First-principles data

| formula | space group | system | method | remark | result | observed |
|---|---|---|---|---|---|---|
| ordered Y2Se1.5S0.5Te | No. 5 | - | TASK | - | conduction-band effective mass 0.47 mₑ | - |
| CuAlSnS4 | No. 82 | - | HSE06 | - | heat of formation -0.73 eV per atom | - |
| Kr | No. 194 | at 1 gigapascals | HSE06+D3 | - | a 3.920 angstrom; lattice parameter c 6.402 angstrom; density ρ 3.267 g/cm3; average distance from each atom to its closest neighbor 3.920 angstrom; minimum distance from Kr to its nearest neighbors 3.920 angstrom; longest Kr bond length in the first coordination shell 3.920 angstrom | Kr (P63/mmc): a = 4 Å (film, 26 K); Kr (solid, Fm-3m) at ambient pressure: density = 2.82 g/cm³ (110 K) |
| PtMo2S3Se3 | No. 156 | - | r2SCAN+rVV10 | without LO-TO splitting | highest optical phonon frequency at Γ 355 cm⁻¹ | - |
| Ti4RhPd | No. 123 | - | AM05 | - | D(E) averaged from about 0.2 eV below to about 0.2 eV above E_F 0.686 states/eV per atom | - |
| Ca2Mg3Ga | No. 166 | - | HSE06 | - | D(E) averaged from about 0.4 eV below to about 0.4 eV above E_F 0.499 states/eV per atom | - |
| GaY2BP4 | No. 6 | - | HSE06 | - | calculated band gap E_g 0.00 eV | - |
| NbNi2Ga | No. 225 | lattice fixed to that of VNi2Ga | r2SCAN | without LO-TO splitting | highest optical phonon frequency at Γ 247 cm⁻¹ | - |
| ordered Mg0.25Cd0.5Zn0.25Se | No. 111 | - | HSEsol | - | calculated lowest direct bandgap 2.078 eV; harmonic mean of the directional hole effective masses 0.333 mₑ | - |
| In4Ga3Sb3As4 | No. 160 | - | PBEsol | without LO-TO splitting | highest optical phonon frequency at Γ 249 cm⁻¹ | - |
| Be2Zn3S3Te2 | No. 160 | - | HSE06 | - | conduction-band effective mass 0.23 mₑ | - |
| ordered AgAlTe0.5Se1.5 | No. 5 | - | PBEsol | - | polycrystalline longitudinal sound velocity 3.971 km s⁻¹; transverse sound velocity v_t of the polycrystalline aggregate 1.856 km s⁻¹; Debye temperature Θ_D from the average sound velocity 211.6 K | - |